DFT results

HfO2 (P42/nmc), at 5 GPa | PET-OMAD-S (machine-learned potential) (remark: without LO-TO splitting) | highest optical phonon frequency at Γ: 669 cm^-1 [experiment: HfO2 (P21/c) at ambient pressure: highest zone-centre phonon 773 cm⁻¹ (Raman scattering)]
trigonal Al1 Ga1 In4 P6 (P3m1) | GGA-PBEsol (remark: without LO-TO splitting) | highest optical phonon frequency at Γ: 432 cm^-1
In2HfBr6 (C2/m) | r²SCAN | volume per atom: 33.1 Å³ per atom
tetragonal Ga2 In5 N7 (I-4m2) | HSE | heat of formation: -0.06 eV/atom